First-principles data

SevenNet-l3i5 (machine-learned potential) predicts that rhombohedral Ta2HfSiC4 in R3m (remark: without LO-TO splitting) has a maximum zone-center phonon frequency (no LO-TO splitting) of 685 cm^-1. DFT-PBEsol predicts that Na2SO4 in Cmcm (remark: without LO-TO splitting) has a maximum zone-center phonon frequency (no LO-TO splitting) of 1150 cm^-1. In the lab, Na2SO4 (thenardite, Fddd) shows a highest zone-centre phonon of 1154 cm⁻¹ (Raman spectroscopy). DFT-PBEsol predicts that rhombohedral Pb2SiC in R3m (remark: without LO-TO splitting) has a maximum zone-center phonon frequency (no LO-TO splitting) of 791 cm^-1. MACE-MPA-0 (machine-learned potential) gives orthorhombic Ni2W3Ta in Cmmm (remark: without LO-TO splitting) a maximum zone-center phonon frequency (no LO-TO splitting) of 187 cm^-1.